rutile SnO2 was studied in revTPSS (remark: doubtful: it includes the strain energy of another functional's geometry), where its enthalpy of formation equals -1.81 eV atom⁻¹. Experimentally, SnO2 (P42/mnm) has a formation enthalpy of -138.7 kcal/mol (298 K, CO/CO2 equilibrium).
monoclinic Hf2WTiC4 (space group C2/m, no. 12) was studied in MACE-MPA-0 (machine-learned potential) (remark: without LO-TO splitting), where its highest optical phonon frequency at Γ equals 703 cm⁻¹.
Within GGA-PBE, monoclinic InGaPAs(010) surface (space group Cm, no. 8) (4.1 Å thin film) is found to have an E_vac − E_VBM of 5.52 eV.
Within PET-MAD-S 1.6 (machine-learned potential), tetragonal Ga2Al3PAs4 (space group I-4m2, no. 119) (remark: without LO-TO splitting) is found to have a highest optical phonon frequency at Γ of 432 cm⁻¹.
Within PET-MAD-S 1.6 (machine-learned potential), rock salt BaTe is found to have an atomic volume of 43.7 Å³/atom. In experiments on it, the volume is 42.62 Å³/atom (diffraction).
rhombohedral GeCSi6 (space group R3, no. 146) was studied in GGA-PBEsol, where its density of electronic states g(E) within roughly 0.4 eV on either side of the Fermi level equals 0.145 states/eV per atom.
Within r²SCAN, monoclinic MgV2O6 (space group C2/m, no. 12) is found to have an a-axis lattice constant of 9.742 Å, a lattice constant b of 3.449 Å, a cell parameter along the c axis of 7.011 Å, a theoretical density of 3.164 g/cm3, a mean NN distance of 1.737 Å and a ∠(a, c) of the conventional cell of 98.10 degrees. Experimentally, it has a = 9.296, b = 3.5, c = 6.741 Å (monoclinic brannerite-type, powder XRD, on the paper's own axes).
Within GGA-PBEsol, rock salt NiO(001) surface (8.2 Å thin film) (remark: doubtful) is found to have a calculated bandgap energy of 0.00 eV. Experimentally, bulk NiO (rock salt, Fm-3m) has a band gap of 4.1 eV (ceramic, diffuse reflectance spectroscopy).
Within GGA-PBEsol, ZnGeSn2O6 (space group R3) is found to have an a-axis lattice constant of 5.427 Å, a cell parameter along the c axis of 14.14 Å, a theoretical density of 6.511 g/cm3, a mean NN distance of 2.071 Å and a Sn–neighbour distance averaged over the 6 closest atoms of 2.091 Å.
Within GGA-PBEsol, cubic PdSe2(100) surface (space group Pa-3, no. 205) (9.5 Å thin film) is found to have a vacuum work function of 4.81 eV. When PdSe2 (puckered pentagonal layered, Pbca) is measured, the work function is 4.88 eV (film, 20 layers, Kelvin probe force microscopy).
Within GGA-PBEsol, trigonal Cd2HgSeTe2 (space group P3m1, no. 156) is found to have an a-axis lattice constant of 4.508 Å and a cell parameter along the c axis of 11.01 Å.
Within GGA-PBEsol, tetragonal TiTaO4(100) surface (space group I-4m2, no. 119) (7.9 Å thin film) is found to have a net magnetization of 0.07 μB/atom.